DFT results

- orthorhombic Ge₃Si₁₁ [Imm2], -1.5% axial strain in the [100] direction: r2SCAN average volume per atom 20.5 Å³ per atom
- PtMn2 [Immm]: PBE (remark: not the ground state) average volume per atom 14.9 Å³ per atom
- orthorhombic Sc₂AlGaN₄ [Pmmm]: PET-OMat-S (machine-learned potential) average volume per atom 10.5 Å³ per atom
- SiGe [P3m1]: PET-OMAD-S (machine-learned potential) average volume per atom 21.2 Å³ per atom
- orthorhombic La₂Ni₂GaAs [Imm2], (001) plane strained biaxially by +0.5%: SevenNet-0 (machine-learned potential) average volume per atom 21.3 Å³ per atom
- rutile tin dioxide [P4₂/mnm], +2% axial strain in the [001] direction: LDA average volume per atom 12.2 Å³ per atom; vs expt.: unstrained SnO2 (P42/mnm): volume = 11.92 Å³/atom (diffraction)
- chalcopyrite zinc tin antimonide, under 1 GPa pressure: PBEsol average volume per atom 30.5 Å³ per atom
- monoclinic ordered Ge₀.₆₂₅Si₀.₃₇₅ [Pm]: PET-MAD-S 1.6 (machine-learned potential) average volume per atom 21.8 Å³ per atom
- trigonal TiO₂ (titanium dioxide) [P3₂21]: MACE-MPA-0 (machine-learned potential) average volume per atom 19.7 Å³ per atom; vs expt.: TiO2 (P42/mnm): volume = 10.39 Å³/atom (diffraction)
- rhombohedral Sc₂SeTe₂ [R3m]: LDA average volume per atom 26.4 Å³ per atom
- CuPt-ordered InAlP2 [R3m]: PET-OMat-S (machine-learned potential) average volume per atom 23.5 Å³ per atom
- monoclinic ordered Ta₀.₂₅Nb₀.₇₅N [Pm]: PBE average volume per atom 13.1 Å³ per atom
- monoclinic Li₂LuBiS₄ [C2/m]: SevenNet-l3i5+D3(BJ) (machine-learned potential) average volume per atom 19.6 Å³ per atom
- monoclinic HfSnTe₂Se₂ [C2], -0.75% axial strain in the [100] direction: PBE average volume per atom 38.1 Å³ per atom
- Zr3HfS8 [P-4m2]: PBEsol average volume per atom 19.9 Å³ per atom
- tetragonal InNaO [P4/mmm]: PBE+D3 average volume per atom 17.1 Å³ per atom
- 3C-silicon carbide [F4̄3m], -1% axial strain in the [001] direction: PBE average volume per atom 10.4 Å³ per atom; vs expt.: unstrained SiC (F-43m): volume = 10.35 Å³/atom (diffraction)
- t-hafnium oxide, (001) plane strained biaxially by -1%: PBE average volume per atom 11.2 Å³ per atom; vs expt.: unstrained HfO2 (P21/c): volume = 11.53 Å³/atom (diffraction)
- P [Cmce], at 2 GPa: r2SCAN+D3(BJ) (remark: doubtful: it relaxed to a cell whose proportions differ from the given one's by over 8%) average volume per atom 18.2 Å³ per atom; vs expt.: P (Cmce) at ambient pressure: volume = 19.03 Å³/atom (293 K, diffraction)
- orthorhombic AlBAs₂ [Pmm2]: r2SCAN+D3(BJ) average volume per atom 22.1 Å³ per atom
- triclinic HfGeZr₂O₈ [P1], +0.75% axial strain in the [100] direction: PET-MAD-S 1.6 (machine-learned potential) average volume per atom 11.3 Å³ per atom
- ZrSiS [P4/nmm]: PBE average volume per atom 17.1 Å³ per atom; vs expt.: volume = 16.86 Å³/atom (diffraction)
- Fe20In3C6 [Fm-3m]: PBE average volume per atom 10.6 Å³ per atom
- monoclinic TaNbO₅ [Pm], under 12 GPa pressure: PET-OMat-S (machine-learned potential) average volume per atom 12.5 Å³ per atom
- orthorhombic ordered Sn₀.₁₂₅Si₀.₈₇₅ [Amm2]: WC average volume per atom 21.6 Å³ per atom
- monoclinic Ag₂Cu₃Al₃ [C2/m], under 6 GPa pressure: PBEsol average volume per atom 13.5 Å³ per atom
- cubic LiIn₃ [Pm3̄m]: PBEsol average volume per atom 22.5 Å³ per atom
- Heusler NbRu₂Al: SevenNet-l3i5 (machine-learned potential) average volume per atom 15.0 Å³ per atom; vs expt.: volume = 14.43 Å³/atom (diffraction)
- orthorhombic Sr₂TiSnO₆ [Amm2]: PBE average volume per atom 13.2 Å³ per atom
- tetragonal CoNiAl₂ [P4/mmm], under 4 GPa pressure: r2SCAN average volume per atom 11.3 Å³ per atom
- normal spinel magnesium gallate: revPBE average volume per atom 11.2 Å³ per atom
- orthorhombic Cd₃HgS₂Se₂ [Pmm2], (100) plane strained biaxially by -0.75%: MACE-MPA-0 (machine-learned potential) average volume per atom 28.2 Å³ per atom